* orthorhombic WTa2CN2 [Amm2]: PET-MAD-S 1.6 (machine-learned potential) E_form -0.78 eV per atom
* trigonal ZnCdS2 [P3m1], uniaxial [1-100] strain of +1.5%: DFT (PBE) volume 23.2 Å^3/atom
* tetragonal NiFeVSi [I-4m2], at a pressure of 16 GPa: DFT (PBE) volume 10.8 Å^3/atom
* Mo2SeTe3 [P3m1]: DFT-LDA volume 23.4 Å^3/atom
* rhombohedral GaBNP [R3m]: PBE+D3(BJ) softest optical mode frequency at q = 0 (negative if unstable) 171.7 cm^-1
* tetragonal Al3CuCo [I4mm]: DFT (PBE) density of states within about 0.2 eV of the Fermi energy 0.390 states/eV per atom
* rhombohedral Al5P3Sb2 [R3m]: MACE-MPA-0 (machine-learned potential) K0 75 GPa
* cubic rubidium chloride (RbCl) [Pm-3m]: DFT (PBEsol) theoretical minimum direct energy gap 5.035 eV; vs experiment: RbCl (rock salt, Fm-3m): band gap 8.5 eV (mostly low-temperature values)
* monoclinic ZrNa2CaS4 [Pc]: SevenNet-l3i5 (machine-learned potential) E_form -1.54 eV per atom
* monoclinic dichromium pentafluoride (Cr2F5) [C2/c], uniaxial [010] strain of -2.25%: HSEsol theoretical band gap 2.09 eV
* monoclinic ZrHfSe4 [Pc], -2% (010) biaxial strain: DFT (PBE) unit cell dimension a 6.289 Å, cell length b 6.813 Å, lattice parameter c 6.354 Å, density ρ 7.144 g/cm³, average nearest-neighbor distance 2.655 Å, shortest Zr–neighbor distance in the first coordination shell 2.611 Å
* rhombohedral PbCdSSe [R3m]: PET-OMAD-S (machine-learned potential) softest optical mode frequency at q = 0 (negative if unstable) 65.16 cm^-1
* La2PbS4 [I-42d], -3% uniaxial strain along [110]: DFT (PBE) orientationally averaged effective hole mass (harmonic average) 0.770 mₑ, strain energy 3.719 meV atom⁻¹, uniaxial stress (+ tensile, − compressive) -1.600 GPa
* hexagonal NaSb3O9 [P6/mmm]: PET-OMAD-S (machine-learned potential) K0 136 GPa
* orthorhombic WRuO5 [Amm2]: SevenNet-l3i5 (machine-learned potential) Voigt–Reuss–Hill shear modulus 66.55 GPa, E_VRH 177.4 GPa, ν (Hill average) 0.333, speed of sound (longitudinal, polycrystalline) 6.444 km s⁻¹, vt (polycrystal) 3.225 km s⁻¹, Debye temperature ΘD from the average sound velocity 452.0 K
* monoclinic InKP2S7 [C2]: PET-OMat-S (machine-learned potential) volume 27.6 Å^3/atom; vs experiment: volume 24.74 Å³/atom (diffraction)
* rhombohedral BiSbS3 [R3m]: PET-OMAD-S+D3(BJ) (machine-learned potential) volume 23.2 Å^3/atom
* trigonal Sn3ZrS4Se4 [P3m1], +1.2% (0001) biaxial strain: PBE+D3(BJ) (remark: doubtful: the gap is so narrow that the bands may be inverted) orientationally averaged effective hole mass (harmonic average) 0.271 mₑ
* Mo2O3S3 [C2/m], at 2.5 GPa: DFT-LDA theoretical band gap 0.00 eV
* PdSe [P42/m]: r2SCAN meta-GGA E_form -0.40 eV per atom
* rhombohedral lithium metaarsenate (LiAsO3) [R-3c], +0.5% (0001) biaxial strain: RPBE (remark: doubtful) orientationally averaged effective hole mass (harmonic average) 1.556 mₑ
* tetragonal divanadium pentoxide (V2O5) [I4/mmm]: DFT (PBEsol) volume 15.1 Å^3/atom; vs experiment: V2O5 (Pmmn): volume 12.65 Å³/atom (diffraction)
* 4H-zinc monosulfide, initial space group P63mc: r2SCAN meta-GGA (remark: doubtful: it includes the strain energy of another functional's geometry) ΔE relative to R3m (form 1) 0.67 meV atom⁻¹
* cubic Zn3Mn [Pm-3m]: DFT (PBEsol) (remark: not the ground state) C12 77.58 GPa, C44 80.84 GPa, maximum local spin moment 2.629 μB, ν (Hill average) 0.257, speed of sound (longitudinal, polycrystalline) 4.783 km s⁻¹, vt (polycrystal) 2.736 km s⁻¹; vs experiment: Zn3Mn (α): ordered moment 2.5 μB (for Mn, neutron diffraction)
* wurtzite gallium mononitride [P63mc], +3% (0001) biaxial strain: GFN1-xTB (tight binding) volume 13.6 Å^3/atom; vs experiment: unstrained GaN (P63mc): volume 11.52 Å³/atom (diffraction)
* orthorhombic ZnB2CSi [Pmn21], uniaxial [100] strain of +1.2%: DFT (PBEsol) unit cell dimension a 2.915 Å, cell length b 10.88 Å, lattice parameter c 3.945 Å, density ρ 3.375 g/cm³, average nearest-neighbor distance 1.838 Å, shortest Si–neighbor distance in the first coordination shell 2.062 Å
* tetragonal zirconium orthogermanate (ZrGeO4) [P4/nbm]: DFT-LDA electron band mass 0.99 mₑ
* rhombohedral MoVTaC2 [R3m], uniaxial [1-100] strain of +1.5%: r2SCAN meta-GGA unit cell dimension a 3.079 Å, lattice parameter c 21.29 Å, density ρ 10.11 g/cm³, average nearest-neighbor distance 2.115 Å, shortest V–neighbor distance in the first coordination shell 2.129 Å, maximum first-shell bond length around vanadium 2.156 Å
* B4N3As [P-6m2], on the lattice of B4N3P: rev-vdW-DF2 (remark: doubtful: the gap is so narrow that the bands may be inverted) orientationally averaged effective hole mass (harmonic average) 0.420 mₑ
* delafossite CuScO2 [R-3m]: r2SCAN meta-GGA C33 395.3 GPa, C44 20.85 GPa, ν (Hill average) 0.352, speed of sound (longitudinal, polycrystalline) 6.857 km s⁻¹, vt (polycrystal) 3.279 km s⁻¹, Debye temperature ΘD from the average sound velocity 470.4 K
* monoclinic V2MnMg2O8 [C2/c]: r2SCAN meta-GGA net magnetization 0.39 μB per atom
* tetragonal Cu3Sr2O4Br2 [I4/mmm]: r2SCAN meta-GGA density of states within about 0.4 eV of the Fermi energy 0.178 states/eV per atom, spin polarization near the Fermi level 14.58 %, maximum local spin moment 0.623 μB